Relaxed structures from a DFT study of Fe on Nb's site in LiNbO3 (R3c)

They can include metastable forms and reference structures, such as a clean host or a free molecule. Learned potentials proposed many of the starting structures, and made any amorphous part.

A periodic cell (FeLi16Nb15O48, charge +2, net moment 3 μB), relaxed in HSE06 with forces of up to 0.11 eV/Å left:
80
Lattice="-5.1376 -8.8986 0 -10.2753 0 0 -5.1376 -2.9662 -9.2559" pbc="T T T"
Li -10.248 -2.993 -9.253
Li -12.831 -7.378 -9.247
Nb -17.968 -10.385 -8.558
Nb -10.272 -5.936 -8.561
Nb -12.811 -10.397 -8.512
Nb -15.414 -5.907 -8.531
O -9.41 -10.646 -7.678
O -17.384 -8.861 -7.656
O -9.247 -7.218 -7.664
O -11.9 -6.19 -7.668
O -9.687 -4.406 -7.66
O -14.458 -10.631 -7.645
O -12.192 -8.902 -7.611
O -14.404 -7.204 -7.643
O -6.746 -6.095 -7.62
O -14.774 -4.336 -7.64
O -11.881 -2.785 -7.642
O -6.646 -2.824 -7.612
Li -10.223 -8.858 -6.987
Li -12.804 -4.514 -7.022
Li -7.811 -4.437 -7.024
Li -15.41 -8.899 -6.941
Fe -5.079 -2.936 -6.539
Nb -12.85 -7.422 -6.225
Nb -7.689 -7.405 -6.229
Nb -10.29 -2.948 -6.223
O -10.777 -10.591 -5.456
O -14.003 -3.032 -5.469
O -16.047 -10.33 -5.359
O -13.85 -8.721 -5.35
O -13.443 -5.869 -5.352
O -8.296 -5.847 -5.351
O -5.955 -4.254 -5.428
O -11.369 -4.24 -5.356
O -8.732 -8.692 -5.343
O -11.202 -7.688 -5.334
O -16.349 -7.629 -5.349
O -8.659 -3.215 -5.341
Li -10.297 -5.913 -4.732
Li -7.695 -10.299 -4.593
Li -15.352 -5.98 -4.606
Li -7.749 -1.538 -4.588
Nb -15.411 -8.898 -3.906
Nb -10.221 -8.809 -3.87
Nb -12.818 -4.521 -3.869
Nb -7.802 -4.465 -3.874
O -11.884 -9.148 -3.088
O -6.722 -5.741 -3.055
O -4.23 -4.67 -3.074
O -12.251 -2.936 -3.076
O -7.073 -2.938 -3.084
O -4.125 -1.293 -3.059
O -6.774 -9.124 -3.04
O -14.789 -7.368 -3.044
O -9.617 -7.35 -2.961
O -11.854 -5.782 -2.972
O -9.385 -4.655 -2.97
O -9.272 -1.309 -3.031
Li -5.138 -2.961 -2.381
Li -12.877 -7.466 -2.323
Li -7.65 -7.43 -2.296
Li -10.303 -2.914 -2.306
Nb -5.155 -5.92 -1.605
Nb -7.697 -1.488 -1.61
Nb -2.579 -1.491 -1.605
Nb -10.268 -5.917 -1.502
O -13.45 -8.848 -0.752
O -8.315 -8.875 -0.694
O -11.282 -7.249 -0.666
O -6.172 -7.237 -0.732
O -13.813 -6.163 -0.697
O -5.781 -4.412 -0.727
O -8.709 -2.771 -0.699
O -3.578 -2.802 -0.732
O -11.21 -1.717 -0.732
O -6.07 -1.702 -0.73
O -8.651 -6.129 -0.636
O -10.922 -4.406 -0.648
Li -15.408 -8.904 -0.102
Li -2.608 -4.45 0.001

A periodic cell (FeLi16Nb15O48, charge +6, net moment 3 μB), relaxed in HSE06 with forces of up to 0.28 eV/Å left:
80
Lattice="-5.1376 -8.8986 0 -10.2753 0 0 -5.1376 -2.9662 -9.2559" pbc="T T T"
Li -12.671 -7.439 -9.172
Li -10.231 -2.995 -9.187
Nb -15.121 -5.958 -8.868
Nb -17.907 -10.338 -8.583
Nb -12.905 -10.304 -8.57
Nb -10.245 -5.898 -8.586
O -14.535 -4.252 -7.937
O -9.499 -10.587 -7.68
O -6.675 -2.881 -7.703
O -14.459 -10.637 -7.604
O -12.206 -8.91 -7.583
O -17.427 -8.818 -7.611
O -14.372 -7.135 -7.615
O -9.109 -7.098 -7.595
O -11.793 -6.249 -7.577
O -9.767 -4.381 -7.606
O -11.941 -2.747 -7.565
Li -10.298 -8.738 -7.108
O -6.32 -5.64 -7.06
Li -12.68 -4.56 -7.038
Fe -5.108 -3.082 -7.048
Li -15.422 -8.834 -6.926
Li -8.01 -4.237 -6.905
Nb -12.874 -7.445 -6.172
O -5.995 -4.77 -6.176
Nb -10.37 -2.906 -6.19
Nb -7.775 -7.494 -6.097
Li -10.346 -5.905 -5.578
O -4.092 -2.976 -5.399
O -16.089 -10.325 -5.279
O -8.777 -8.799 -5.263
O -13.874 -8.743 -5.319
O -11.18 -7.743 -5.314
O -16.38 -7.642 -5.303
O -13.433 -5.871 -5.305
O -8.363 -5.902 -5.276
O -11.433 -4.227 -5.336
O -8.699 -3.273 -5.323
O -5.21 -2.397 -5.22
Li -7.957 -1.569 -4.578
Li -15.354 -6.029 -4.506
Li -7.635 -10.309 -4.425
Nb -15.425 -8.873 -3.888
Nb -10.173 -8.683 -3.775
Nb -12.768 -4.609 -3.788
Nb -7.949 -4.479 -3.789
O -7.104 -2.929 -3.152
O -11.882 -9.124 -3.086
O -4.234 -4.688 -3.09
O -12.314 -2.947 -3.085
O -14.813 -7.364 -2.989
O -6.752 -5.692 -3.048
O -9.27 -1.284 -2.993
O -4.144 -1.232 -2.983
O -6.749 -9.14 -2.949
O -9.546 -7.298 -2.821
O -11.874 -5.844 -2.805
O -9.479 -4.554 -2.806
Li -10.417 -2.798 -2.586
Li -5.145 -2.997 -2.476
Li -12.955 -7.447 -2.31
Li -7.579 -7.413 -2.305
Nb -7.562 -1.385 -1.725
Nb -5.171 -5.888 -1.599
Nb -2.62 -1.486 -1.56
Nb -10.296 -5.893 -1.468
O -13.401 -8.853 -0.779
O -6.214 -7.199 -0.753
Li -15.408 -8.884 -0.72
O -13.838 -6.188 -0.661
O -5.753 -4.384 -0.683
O -8.562 -2.872 -0.729
O -3.543 -2.832 -0.677
O -11.184 -1.79 -0.739
O -6.037 -1.69 -0.724
O -8.332 -8.887 -0.638
O -11.252 -7.245 -0.563
O -8.667 -6.078 -0.568
O -10.996 -4.425 -0.475
Li -2.715 -4.522 -0.046

A periodic cell (FeLi16Nb15O48, charge +7), relaxed in DD-RSH-CAM with forces of up to 0.16 eV/Å left:
80
Lattice="-5.1376 -8.8986 0 -10.2753 0 0 -5.1376 -2.9662 -9.2559" pbc="T T T"
Li -10.24 -3.02 -9.193
Li -12.629 -7.477 -9.137
Nb -15.047 -5.932 -8.931
Nb -17.871 -10.27 -8.597
Nb -12.981 -10.28 -8.555
Nb -10.262 -5.887 -8.563
O -14.611 -4.314 -7.811
O -9.421 -10.384 -7.731
O -14.492 -10.629 -7.58
O -12.264 -8.872 -7.598
O -17.419 -8.765 -7.611
O -14.371 -7.068 -7.616
O -11.796 -6.247 -7.554
O -9.817 -4.359 -7.605
O -11.97 -2.709 -7.565
O -9.143 -7.091 -7.54
Fe -5.129 -2.88 -7.498
O -6.78 -2.786 -7.518
Li -10.376 -8.672 -7.185
O -6.395 -5.791 -7.063
Li -12.705 -4.553 -7.047
Li -15.433 -8.732 -6.93
Li -8.103 -4.084 -6.91
Nb -12.864 -7.433 -6.159
O -6.073 -5.101 -6.172
Nb -10.442 -2.908 -6.181
Nb -7.863 -7.571 -6.061
O -4.9 -2.857 -5.603
Li -10.34 -5.896 -5.535
O -3.749 -2.86 -5.382
O -13.919 -8.72 -5.342
O -11.198 -7.752 -5.292
O -16.434 -7.676 -5.301
O -11.486 -4.219 -5.32
O -8.793 -3.314 -5.302
O -16.121 -10.347 -5.23
O -8.82 -8.866 -5.22
O -13.43 -5.903 -5.248
O -8.342 -5.943 -5.242
Li -8.008 -1.64 -4.591
Li -15.248 -6.071 -4.377
Li -7.615 -10.268 -4.289
Nb -15.433 -8.872 -3.941
Nb -7.962 -4.493 -3.763
Nb -10.177 -8.667 -3.729
Nb -12.745 -4.626 -3.741
O -7.126 -2.919 -3.22
O -11.871 -9.104 -3.052
O -4.214 -4.704 -3.091
O -14.861 -7.397 -2.954
O -6.744 -5.657 -2.999
O -12.319 -2.968 -3.022
O -9.27 -1.237 -2.979
O -4.14 -1.225 -2.963
O -6.705 -9.167 -2.9
O -9.535 -7.292 -2.806
O -11.853 -5.866 -2.787
O -9.487 -4.553 -2.8
Li -10.408 -2.782 -2.678
Li -5.152 -3.022 -2.45
Li -12.981 -7.424 -2.287
Li -7.571 -7.421 -2.266
Nb -7.554 -1.361 -1.729
Nb -5.172 -5.906 -1.557
Nb -10.291 -5.873 -1.471
Nb -2.611 -1.48 -1.518
Li -15.396 -8.892 -1.225
O -13.399 -8.868 -0.77
O -8.508 -2.888 -0.772
O -6.176 -7.213 -0.698
O -13.788 -6.169 -0.717
O -11.174 -1.751 -0.676
O -6.043 -1.722 -0.728
O -8.318 -8.879 -0.613
O -11.232 -7.225 -0.563
O -8.662 -6.086 -0.579
O -5.707 -4.401 -0.635
O -3.529 -2.796 -0.61
O -10.946 -4.403 -0.483
Li -2.699 -4.485 -0.061

A periodic cell (FeLi16Nb15O48, charge +7, net moment 4 μB), relaxed in DD-RSH-CAM with forces of up to 0.33 eV/Å left:
80
Lattice="-5.1376 -8.8986 0 -10.2753 0 0 -5.1376 -2.9662 -9.2559" pbc="T T T"
Li -12.608 -7.551 -9.152
Nb -14.949 -5.912 -8.834
Nb -17.766 -10.256 -8.591
Nb -10.284 -5.865 -8.549
Fe -5.355 -2.977 -8.529
Nb -13.059 -10.323 -8.408
O -14.578 -4.39 -7.852
O -9.43 -10.358 -7.803
O -12.268 -8.858 -7.589
O -17.365 -8.758 -7.589
O -14.352 -7.135 -7.589
O -9.818 -4.323 -7.611
O -6.935 -2.782 -7.587
O -14.628 -10.533 -7.524
O -9.113 -7.067 -7.515
O -11.788 -6.233 -7.536
O -12.025 -2.728 -7.529
Li -10.396 -8.743 -7.087
Li -15.437 -8.719 -6.972
O -6.452 -5.608 -7.037
Li -12.847 -4.47 -6.994
Li -8.086 -4.095 -6.907
Nb -10.453 -2.945 -6.161
Nb -7.869 -7.551 -6.08
Nb -12.849 -7.434 -6.146
O -5.974 -5.045 -6.123
O -5.03 -2.652 -5.477
Li -10.341 -5.891 -5.395
O -13.882 -8.744 -5.327
O -11.183 -7.753 -5.275
O -16.396 -7.659 -5.33
O -11.49 -4.234 -5.281
O -8.822 -3.326 -5.283
O -3.888 -2.851 -5.285
O -16.147 -10.372 -5.206
O -8.805 -8.842 -5.228
O -13.422 -5.921 -5.219
O -8.301 -5.939 -5.186
Li -8.008 -1.668 -4.589
Li -15.2 -6.088 -4.364
Li -2.512 -1.408 -4.306
Nb -15.457 -8.863 -4.054
Nb -10.179 -8.664 -3.721
Nb -12.763 -4.611 -3.713
Nb -7.922 -4.527 -3.73
O -7.103 -2.934 -3.223
O -11.852 -9.099 -2.994
O -14.872 -7.428 -2.959
O -4.221 -4.761 -3.003
O -12.314 -2.97 -2.97
O -9.255 -1.228 -2.992
O -6.675 -9.179 -2.914
O -6.767 -5.696 -2.874
O -4.104 -1.199 -2.93
O -9.556 -7.275 -2.83
O -11.849 -5.833 -2.771
O -9.476 -4.56 -2.811
Li -10.368 -2.797 -2.796
Li -5.142 -3.003 -2.468
Li -12.94 -7.438 -2.319
Li -7.648 -7.441 -2.192
Nb -7.588 -1.388 -1.729
Li -15.288 -8.946 -1.628
Nb -5.144 -5.964 -1.515
Nb -2.609 -1.427 -1.505
Nb -10.257 -5.809 -1.434
O -8.476 -2.931 -0.788
O -13.468 -8.914 -0.744
O -13.757 -6.206 -0.661
O -6.041 -1.764 -0.731
O -8.346 -8.817 -0.65
O -5.979 -7.414 -0.575
O -11.201 -7.25 -0.582
O -8.637 -6.099 -0.602
O -5.663 -4.48 -0.564
O -3.488 -2.742 -0.573
O -11.126 -1.514 -0.55
O -10.952 -4.357 -0.495
Li -2.671 -4.448 -0.091
Li -5.119 -0.086 -0.035

A periodic cell (FeLi16Nb15O48, charge +6, net moment 5 μB), relaxed in DD-RSH-CAM with forces of up to 0.22 eV/Å left:
80
Lattice="-5.1376 -8.8986 0 -10.2753 0 0 -5.1376 -2.9662 -9.2559" pbc="T T T"
Li -12.631 -7.509 -9.178
Nb -15.025 -5.948 -8.851
Nb -17.797 -10.259 -8.65
Nb -10.246 -5.893 -8.577
Nb -12.974 -10.333 -8.516
O -14.408 -4.44 -7.919
O -6.918 -2.846 -7.665
O -14.559 -10.589 -7.609
O -9.444 -10.413 -7.595
O -12.23 -8.907 -7.605
O -17.384 -8.77 -7.63
O -14.333 -7.188 -7.636
O -9.088 -7.057 -7.587
O -11.767 -6.273 -7.571
O -9.834 -4.34 -7.642
O -12.03 -2.693 -7.527
Fe -5.22 -3.193 -7.256
Li -10.342 -8.639 -7.094
Li -12.659 -4.559 -7.109
O -6.36 -5.697 -7.033
Li -15.421 -8.791 -6.94
Li -8.077 -4.182 -6.943
Nb -12.873 -7.462 -6.185
Nb -10.428 -2.896 -6.198
Nb -7.77 -7.484 -6.102
O -6.073 -4.816 -6.143
Li -10.359 -5.907 -5.518
O -8.758 -8.784 -5.263
O -13.878 -8.748 -5.322
O -11.178 -7.776 -5.327
O -16.38 -7.659 -5.29
O -13.401 -5.923 -5.273
O -11.476 -4.218 -5.342
O -8.784 -3.304 -5.331
O -16.092 -10.329 -5.244
O -8.375 -5.936 -5.241
O -4.237 -2.848 -5.213
O -5.292 -2.345 -5.034
Li -8.04 -1.636 -4.577
Li -15.313 -6.029 -4.493
Li -7.586 -10.239 -4.35
Nb -15.409 -8.858 -3.927
Nb -10.159 -8.661 -3.768
Nb -12.744 -4.631 -3.767
Nb -7.935 -4.506 -3.809
O -7.12 -2.936 -3.228
O -11.839 -9.127 -3.052
O -4.206 -4.708 -3.099
O -12.317 -2.959 -3.068
O -14.819 -7.38 -2.969
O -6.742 -5.678 -3.008
O -9.254 -1.251 -2.988
O -4.096 -1.192 -2.991
O -6.682 -9.156 -2.912
O -9.545 -7.281 -2.846
O -11.856 -5.854 -2.796
O -9.466 -4.563 -2.84
Li -10.395 -2.786 -2.576
Li -12.934 -7.452 -2.328
Li -5.111 -3.031 -2.316
Li -7.619 -7.433 -2.224
Nb -7.563 -1.387 -1.733
Nb -5.184 -5.924 -1.587
Nb -10.248 -5.836 -1.482
Nb -2.588 -1.479 -1.544
Li -15.391 -8.917 -1.095
O -13.38 -8.873 -0.785
O -8.544 -2.914 -0.813
O -6.04 -1.746 -0.75
O -8.325 -8.864 -0.684
O -6.17 -7.209 -0.715
O -13.818 -6.217 -0.651
O -5.697 -4.403 -0.673
O -3.547 -2.795 -0.672
O -11.168 -1.785 -0.709
O -11.201 -7.256 -0.587
O -8.644 -6.094 -0.62
O -10.965 -4.437 -0.499
Li -2.689 -4.472 -0.067
Li -5.065 -0.064 -0.009

A periodic cell (FeLi16Nb15O48, charge +5), relaxed in DD-RSH-CAM with forces of up to 0.15 eV/Å left:
80
Lattice="-5.1376 -8.8986 0 -10.2753 0 0 -5.1376 -2.9662 -9.2559" pbc="T T T"
Li -12.672 -7.37 -9.225
Li -10.283 -2.98 -9.182
Nb -15.18 -5.991 -8.764
Nb -12.933 -10.269 -8.615
Nb -10.213 -5.897 -8.587
Nb -18.061 -10.379 -8.463
O -14.588 -4.28 -8.002
O -6.705 -2.898 -7.791
O -9.428 -10.679 -7.57
O -14.441 -10.638 -7.618
O -12.175 -8.949 -7.578
O -17.463 -8.848 -7.588
O -14.307 -7.164 -7.638
O -9.096 -7.103 -7.631
O -11.766 -6.27 -7.606
O -9.738 -4.392 -7.625
O -11.883 -2.753 -7.592
Li -10.248 -8.809 -7.17
O -6.42 -5.692 -7.23
Li -12.656 -4.562 -7.13
Fe -5.294 -3.261 -7.071
Li -15.438 -8.847 -6.895
Li -7.904 -4.361 -6.916
Nb -12.824 -7.455 -6.189
O -6.016 -4.766 -6.222
Nb -10.34 -2.909 -6.211
Nb -7.732 -7.438 -6.133
Li -10.324 -5.91 -5.52
O -16.023 -10.326 -5.294
O -13.851 -8.717 -5.331
O -16.356 -7.661 -5.329
O -11.165 -7.746 -5.302
O -13.361 -5.886 -5.324
O -8.371 -5.899 -5.264
O -11.412 -4.217 -5.348
O -8.702 -3.284 -5.326
O -8.741 -8.698 -5.246
O -4.369 -2.903 -5.128
O -5.409 -2.336 -5.076
Li -15.356 -5.957 -4.684
Li -8.012 -1.597 -4.541
Li -7.575 -10.191 -4.403
Nb -15.391 -8.839 -3.899
Nb -10.165 -8.65 -3.753
Nb -12.721 -4.613 -3.801
Nb -7.959 -4.491 -3.792
O -7.111 -2.928 -3.164
O -6.74 -5.679 -3.052
O -4.191 -4.675 -3.139
O -12.3 -2.948 -3.116
O -11.832 -9.131 -3.038
O -6.714 -9.132 -2.986
O -14.792 -7.339 -3.02
O -9.24 -1.252 -3.015
O -4.1 -1.2 -3.031
O -9.558 -7.282 -2.789
O -11.852 -5.834 -2.799
O -9.45 -4.562 -2.798
Li -10.377 -2.776 -2.503
Li -7.574 -7.414 -2.317
Li -5.116 -2.99 -2.332
Li -12.945 -7.43 -2.204
Nb -7.596 -1.404 -1.691
Nb -5.168 -5.9 -1.632
Nb -2.59 -1.469 -1.579
Nb -10.349 -5.923 -1.419
O -13.384 -8.851 -0.773
O -6.204 -7.186 -0.783
O -11.205 -1.793 -0.798
O -8.311 -8.865 -0.679
O -13.853 -6.212 -0.667
O -5.714 -4.389 -0.717
O -8.629 -2.815 -0.715
O -3.566 -2.802 -0.726
O -6.058 -1.722 -0.723
Li -15.4 -8.913 -0.581
O -8.661 -6.06 -0.559
O -11.274 -7.207 -0.547
O -11.02 -4.428 -0.464
Li -2.721 -4.544 -0.058

A periodic cell (FeLi16Nb15O48, charge +5, net moment 2 μB), relaxed in DD-RSH-CAM with forces of up to 0.29 eV/Å left:
80
Lattice="-5.1376 -8.8986 0 -10.2753 0 0 -5.1376 -2.9662 -9.2559" pbc="T T T"
Li -12.637 -7.519 -9.208
Li -10.307 -2.967 -9.209
Nb -15.025 -5.956 -8.831
Nb -10.229 -5.896 -8.567
Nb -17.983 -10.288 -8.517
Nb -12.961 -10.337 -8.524
O -14.405 -4.46 -7.897
O -9.372 -10.469 -7.659
O -6.918 -2.842 -7.668
O -14.542 -10.583 -7.599
O -12.209 -8.912 -7.607
O -17.394 -8.778 -7.604
O -14.322 -7.209 -7.639
O -9.093 -7.091 -7.603
O -11.759 -6.269 -7.571
O -9.782 -4.37 -7.619
O -11.915 -2.724 -7.6
Fe -5.179 -3.115 -7.314
Li -10.29 -8.773 -7.237
O -6.353 -5.712 -7.056
Li -12.645 -4.568 -7.112
Li -15.43 -8.802 -6.965
Li -8.05 -4.177 -6.905
Nb -12.85 -7.475 -6.189
O -6.069 -4.824 -6.165
Nb -10.414 -2.887 -6.21
Nb -7.767 -7.48 -6.099
Li -10.361 -5.905 -5.517
O -11.482 -4.206 -5.361
O -16.095 -10.324 -5.26
O -13.867 -8.755 -5.324
O -11.176 -7.77 -5.307
O -16.378 -7.657 -5.29
O -13.392 -5.934 -5.285
O -8.387 -5.926 -5.257
O -8.774 -3.291 -5.325
O -8.742 -8.764 -5.229
O -4.29 -2.838 -5.171
O -5.334 -2.303 -5.071
Li -8.029 -1.633 -4.551
Li -15.312 -6.029 -4.5
Li -7.585 -10.233 -4.344
Nb -15.403 -8.861 -3.924
Nb -10.158 -8.655 -3.758
Nb -12.74 -4.622 -3.789
Nb -7.958 -4.503 -3.795
O -7.136 -2.931 -3.194
O -4.209 -4.704 -3.117
O -12.316 -2.958 -3.077
O -11.837 -9.139 -3.049
O -14.815 -7.381 -2.979
O -6.74 -5.678 -3.03
O -9.261 -1.256 -2.992
O -4.096 -1.196 -2.988
O -6.685 -9.155 -2.919
O -9.554 -7.282 -2.826
O -11.848 -5.837 -2.826
O -9.467 -4.573 -2.833
Li -10.39 -2.816 -2.549
Li -5.101 -3.03 -2.321
Li -12.912 -7.418 -2.215
Li -7.61 -7.394 -2.224
Nb -7.566 -1.397 -1.717
Nb -5.167 -5.91 -1.6
Nb -2.584 -1.468 -1.54
Nb -10.308 -5.891 -1.423
Li -15.388 -8.882 -1.074
O -13.398 -8.878 -0.786
O -8.546 -2.911 -0.804
O -8.336 -8.864 -0.679
O -6.18 -7.194 -0.746
O -13.803 -6.175 -0.706
O -5.699 -4.393 -0.684
O -3.547 -2.799 -0.683
O -11.175 -1.773 -0.703
O -6.046 -1.73 -0.724
O -11.277 -7.224 -0.599
O -8.657 -6.099 -0.607
O -10.978 -4.421 -0.489
Li -2.668 -4.488 -0.087

A periodic cell (FeLi16Nb15O48, charge +4, net moment 3 μB), relaxed in DD-RSH-CAM with forces of up to 0.19 eV/Å left:
80
Lattice="-5.1376 -8.8986 0 -10.2753 0 0 -5.1376 -2.9662 -9.2559" pbc="T T T"
Li -15.432 -11.846 -9.213
Li -12.672 -7.519 -9.211
Nb -15.044 -5.901 -8.802
Nb -10.251 -5.894 -8.581
Nb -12.913 -10.362 -8.517
Nb -17.997 -10.293 -8.53
O -14.483 -4.405 -7.891
O -9.391 -10.461 -7.742
O -14.521 -10.593 -7.607
O -12.228 -8.879 -7.632
O -17.403 -8.768 -7.62
O -14.346 -7.186 -7.633
O -9.123 -7.095 -7.605
O -11.777 -6.238 -7.575
O -9.778 -4.365 -7.64
O -6.828 -2.798 -7.642
O -11.917 -2.714 -7.606
Li -10.309 -8.762 -7.21
Li -12.693 -4.545 -7.067
O -6.394 -5.714 -7.038
Fe -5.113 -3.062 -6.987
Li -15.44 -8.813 -6.947
Li -8.026 -4.161 -6.949
Nb -12.871 -7.477 -6.191
Nb -10.4 -2.886 -6.225
Nb -7.782 -7.493 -6.108
O -6.098 -4.869 -6.115
Li -10.384 -5.919 -5.499
O -11.462 -4.204 -5.362
O -16.085 -10.331 -5.271
O -8.76 -8.783 -5.25
O -13.887 -8.743 -5.326
O -11.192 -7.791 -5.327
O -16.401 -7.669 -5.292
O -13.398 -5.926 -5.298
O -8.414 -5.945 -5.254
O -8.753 -3.294 -5.348
O -3.851 -2.948 -5.285
O -5.04 -2.476 -5.087
Li -8.006 -1.618 -4.557
Li -15.316 -6.049 -4.514
Li -2.527 -1.447 -4.392
Nb -15.434 -8.876 -3.886
Nb -10.166 -8.712 -3.785
Nb -12.775 -4.562 -3.813
Nb -7.955 -4.504 -3.818
O -7.141 -2.941 -3.196
O -11.858 -9.174 -3.083
O -4.23 -4.694 -3.111
O -14.827 -7.363 -3.011
O -6.753 -5.684 -3.041
O -12.286 -2.949 -3.026
O -9.269 -1.278 -3.01
O -6.73 -9.148 -2.943
O -9.603 -7.319 -2.854
O -11.872 -5.782 -2.858
O -4.095 -1.205 -2.949
O -9.458 -4.581 -2.847
Li -5.146 -2.976 -2.612
Li -10.382 -2.824 -2.5
Li -12.932 -7.388 -2.244
Li -7.631 -7.397 -2.222
Nb -7.581 -1.395 -1.718
Nb -5.171 -5.891 -1.611
Nb -2.586 -1.476 -1.534
Nb -10.317 -5.878 -1.438
O -13.398 -8.865 -0.796
O -6.196 -7.177 -0.751
O -8.563 -2.887 -0.789
O -8.323 -8.862 -0.66
O -13.809 -6.159 -0.737
O -5.722 -4.396 -0.678
O -11.172 -1.764 -0.702
O -6.059 -1.715 -0.733
Li -15.384 -8.853 -0.642
O -11.291 -7.215 -0.624
O -8.68 -6.111 -0.621
O -3.524 -2.793 -0.648
O -10.97 -4.406 -0.497
Li -2.665 -4.493 -0.088

A periodic cell (FeLi16Nb15O48, charge +3, net moment 4 μB), relaxed in DD-RSH-CAM with forces of up to 0.15 eV/Å left:
80
Lattice="-5.1376 -8.8986 0 -10.2753 0 0 -5.1376 -2.9662 -9.2559" pbc="T T T"
Li -7.74 -7.375 -9.208
Li -12.817 -7.338 -9.231
Li -10.18 -3.084 -9.243
Nb -17.67 -10.336 -8.73
Nb -10.281 -5.943 -8.572
Nb -12.882 -10.356 -8.518
Nb -15.409 -5.917 -8.532
O -17.35 -8.87 -7.655
O -9.231 -7.179 -7.658
O -11.896 -6.229 -7.673
O -6.758 -6.154 -7.656
O -9.73 -4.416 -7.666
O -6.839 -2.892 -7.723
O -11.806 -2.789 -7.695
O -14.478 -10.609 -7.639
O -12.197 -8.933 -7.567
O -14.382 -7.212 -7.643
O -14.823 -4.41 -7.644
O -9.112 -10.723 -7.227
Li -12.78 -4.513 -7.143
Li -7.922 -4.526 -7.119
Li -15.388 -8.888 -6.882
Li -10.314 -8.542 -6.86
Fe -5.462 -3.087 -6.52
Nb -12.895 -7.396 -6.221
Nb -7.666 -7.411 -6.236
Nb -10.309 -2.958 -6.209
O -13.843 -2.345 -6.121
O -8.783 -8.622 -5.367
O -8.234 -5.842 -5.352
O -11.085 -10.447 -5.305
O -16.013 -10.335 -5.329
O -13.877 -8.677 -5.328
O -16.355 -7.664 -5.332
O -11.24 -7.669 -5.332
O -13.436 -5.84 -5.332
O -11.406 -4.225 -5.336
O -8.699 -3.261 -5.339
O -6.01 -4.377 -5.184
Li -10.214 -5.959 -4.867
Li -7.636 -10.181 -4.558
Li -7.809 -1.517 -4.582
Li -15.316 -6.001 -4.524
Nb -15.41 -8.9 -3.906
Nb -10.278 -8.823 -3.863
Nb -7.754 -4.488 -3.854
Nb -12.748 -4.607 -3.804
O -4.188 -4.707 -3.073
O -12.285 -2.966 -3.091
O -7.099 -2.944 -3.07
O -4.137 -1.306 -3.121
O -6.765 -9.157 -3.047
O -11.891 -9.107 -2.986
O -14.818 -7.371 -3.011
O -9.619 -7.366 -2.991
O -9.407 -4.665 -2.993
O -9.251 -1.273 -3.013
O -11.852 -5.86 -2.894
O -6.756 -5.744 -2.947
Li -12.91 -7.514 -2.415
Li -5.127 -3.006 -2.35
Li -7.666 -7.49 -2.308
Li -10.316 -2.848 -2.311
Nb -5.149 -5.962 -1.557
Nb -10.154 -5.846 -1.595
Nb -7.7 -1.473 -1.586
Nb -2.611 -1.499 -1.622
O -8.324 -8.875 -0.76
O -11.244 -1.778 -0.768
O -13.451 -8.857 -0.664
O -11.148 -7.285 -0.687
O -6.131 -7.256 -0.681
O -8.601 -6.125 -0.662
O -10.894 -4.465 -0.666
O -5.745 -4.437 -0.709
O -8.729 -2.758 -0.713
O -3.613 -2.783 -0.738
O -6.09 -1.739 -0.722
O -13.809 -6.23 -0.618
Li -15.459 -8.995 -0.337

A periodic cell (FeLi16Nb15O48, charge +2, net moment 5 μB), relaxed in DD-RSH-CAM with forces of up to 0.13 eV/Å left:
80
Lattice="-5.1376 -8.8986 0 -10.2753 0 0 -5.1376 -2.9662 -9.2559" pbc="T T T"
Nb -10.274 -5.931 -8.563
Nb -18.003 -10.388 -8.53
Nb -12.823 -10.393 -8.53
Nb -15.409 -5.91 -8.533
O -9.233 -7.186 -7.664
O -11.884 -6.216 -7.669
O -9.712 -4.404 -7.664
O -14.44 -10.65 -7.644
O -9.403 -10.646 -7.643
O -17.409 -8.869 -7.641
O -12.205 -8.919 -7.618
O -14.389 -7.184 -7.643
O -6.728 -6.121 -7.626
O -14.794 -4.334 -7.64
O -11.895 -2.768 -7.62
O -6.633 -2.824 -7.639
Li -10.209 -8.807 -7.03
Li -12.793 -4.546 -7.029
Li -7.821 -4.447 -7.034
Li -15.411 -8.9 -6.946
Fe -5.138 -2.969 -6.567
Nb -12.852 -7.434 -6.226
Nb -7.684 -7.408 -6.227
Nb -10.292 -2.946 -6.225
O -10.932 -10.545 -5.441
O -13.863 -8.711 -5.351
O -8.259 -5.841 -5.354
O -11.362 -4.234 -5.353
O -5.954 -4.192 -5.442
O -13.947 -3.066 -5.441
O -16.028 -10.339 -5.349
O -8.743 -8.662 -5.34
O -11.21 -7.719 -5.344
O -16.358 -7.646 -5.343
O -13.409 -5.9 -5.338
O -8.684 -3.237 -5.334
Li -10.276 -5.929 -4.731
Li -7.7 -10.288 -4.59
Li -15.342 -5.972 -4.607
Li -7.772 -1.525 -4.611
Nb -15.409 -8.897 -3.906
Nb -10.236 -8.811 -3.873
Nb -12.787 -4.52 -3.872
Nb -7.8 -4.461 -3.871
O -11.873 -9.142 -3.06
O -6.705 -5.718 -3.057
O -4.2 -4.676 -3.093
O -12.249 -2.947 -3.056
O -7.086 -2.93 -3.087
O -4.128 -1.298 -3.087
O -6.765 -9.14 -3.043
O -14.802 -7.374 -3.035
O -9.637 -7.36 -2.961
O -11.833 -5.77 -2.961
O -9.361 -4.668 -2.965
O -9.259 -1.291 -3.035
Li -5.135 -2.967 -2.369
Li -12.875 -7.458 -2.311
Li -7.651 -7.429 -2.317
Li -10.291 -2.915 -2.308
Nb -5.15 -5.92 -1.607
Nb -7.692 -1.476 -1.608
Nb -2.575 -1.494 -1.605
Nb -10.277 -5.932 -1.495
O -8.3 -8.882 -0.699
O -13.436 -8.847 -0.738
O -6.174 -7.212 -0.739
O -13.824 -6.171 -0.692
O -5.755 -4.409 -0.732
O -3.585 -2.78 -0.733
O -8.714 -2.744 -0.699
O -11.224 -1.736 -0.732
O -6.082 -1.714 -0.725
O -11.287 -7.227 -0.645
O -8.656 -6.16 -0.636
O -10.891 -4.411 -0.645
Li -15.411 -8.899 -0.113
Li -7.691 -4.416 -0.004
Li -2.598 -4.444 0
Li -5.122 -0.024 0.001
